{"compound": "ScMoN₃", "space_group": "Ama2", "method": "LDA", "computed lowest direct band-gap energy E_dir [eV]": 1.256}
{"compound": "CdMg₂ZnSeTe₃", "space_group": "Amm2", "method": "HSE06", "computed lowest direct band-gap energy E_dir [eV]": 1.569, "orientationally averaged effective hole mass (harmonic average) [m_0]": 0.361, "Voigt–Reuss–Hill shear modulus [GPa]": 16.23, "polycrystalline Young's modulus (Hill) [GPa]": 43.04, "isotropic Poisson ratio (VRH)": 0.326, "longitudinal sound speed in the polycrystalline material [km/s]": 3.700}
{"compound": "Al₂B₃N₅", "space_group": "R3m", "system": "-2.25% biaxial strain in the (0001) plane, other dimensions held", "method": "HSE06", "computed lowest direct band-gap energy E_dir [eV]": 4.879}
{"compound": "ruarsite (RuAsS)", "method": "HSE06", "computed lowest direct band-gap energy E_dir [eV]": 2.026}
{"compound": "NaLi₂BrI₂", "space_group": "I4/mmm", "method": "MS1", "computed lowest direct band-gap energy E_dir [eV]": 5.022}
{"compound": "Ge₃S₅Se", "space_group": "Cm", "method": "HISS+SOC", "computed lowest direct band-gap energy E_dir [eV]": 1.213}
{"compound": "BaSn₂Te₃", "space_group": "P3̄m1", "method": "HSE06", "computed lowest direct band-gap energy E_dir [eV]": 1.156}
{"compound": "As2O3", "space_group": "Fdd2", "method": "DSH", "computed lowest direct band-gap energy E_dir [eV]": 6.668, "experiment": "As2O3 (monoclinic, P21/c): band gap = 4.0 eV"}
{"compound": "Li₂ThSnSe₄", "space_group": "P2/m", "system": "-3% biaxial strain in the (001) plane, other dimensions held", "method": "HSE06", "computed lowest direct band-gap energy E_dir [eV]": 1.136}
{"compound": "CsYIn₂I₄Br₂", "space_group": "P1", "method": "evGW0@r2SCAN", "computed lowest direct band-gap energy E_dir [eV]": 4.195}
{"compound": "Ga₅Al₂PAs₆", "space_group": "R3m", "method": "GW (G₀W₀@HSE06)", "computed lowest direct band-gap energy E_dir [eV]": 2.066}
{"compound": "Mg₃Zn₂Se₅", "space_group": "I4̄m2", "method": "LDA+U", "computed lowest direct band-gap energy E_dir [eV]": 2.148}
{"compound": "MnAlSn", "space_group": "Pnma", "method": "optB88-vdW", "computed lowest direct band-gap energy E_dir [eV]": 0.567}
{"compound": "MgZnSe₂", "space_group": "P3m1", "system": "-3% uniaxial strain along [0001], other dimensions held", "method": "B1WC", "computed lowest direct band-gap energy E_dir [eV]": 2.625}
{"compound": "half-Heusler ZrRuTe", "system": "+2.4% uniaxial strain along [111]", "method": "WC", "computed lowest direct band-gap energy E_dir [eV]": 1.008}
{"compound": "KHgBiF6", "space_group": "P-6", "method": "evGW@r2SCAN", "computed lowest direct band-gap energy E_dir [eV]": 6.910}
{"compound": "Ga₄Al₃P₃Sb₄", "space_group": "R3m", "system": "+2.25% shear strain between [0001] and [1-100]", "method": "HISS", "computed lowest direct band-gap energy E_dir [eV]": 0.498, "strain energy [meV per atom]": 1.583, "τ_shear [GPa]": 0.909}
{"compound": "Zn₆S₅Te", "space_group": "Cm", "system": "+2% uniaxial strain along [010], other dimensions held", "method": "r2SCAN+D4", "computed lowest direct band-gap energy E_dir [eV]": 1.439}
{"compound": "Ca₄LaB₃O₁₀", "space_group": "Cm", "system": "at 10 GPa", "method": "GW (G₀W₀@HSE06)", "computed lowest direct band-gap energy E_dir [eV]": 7.391}
{"compound": "Al₇P₆As", "space_group": "R3m", "method": "PBEsol0", "computed lowest direct band-gap energy E_dir [eV]": 3.635}
{"compound": "Mg3ZnO4", "space_group": "P-43m", "system": "at 8 GPa", "method": "DD-r2SCANH", "computed lowest direct band-gap energy E_dir [eV]": 6.295}
{"compound": "beta-Ga2O3", "space_group": "C2/m", "system": "-1% uniaxial strain along [010]", "method": "PBEsol", "computed lowest direct band-gap energy E_dir [eV]": 2.284, "experiment": "unstrained Ga2O3 (β, C2/m): smallest direct gap = 4.9 eV (ARPES)"}
{"compound": "AgAlSe2", "space_group": "P42/m", "method": "RS-DDH", "computed lowest direct band-gap energy E_dir [eV]": 4.160, "experiment": "AgAlSe2 (I-42d): band gap = 2.55 eV"}
{"compound": "CuCNTe", "space_group": "R3m", "method": "DD-r2SCANH", "computed lowest direct band-gap energy E_dir [eV]": 2.960}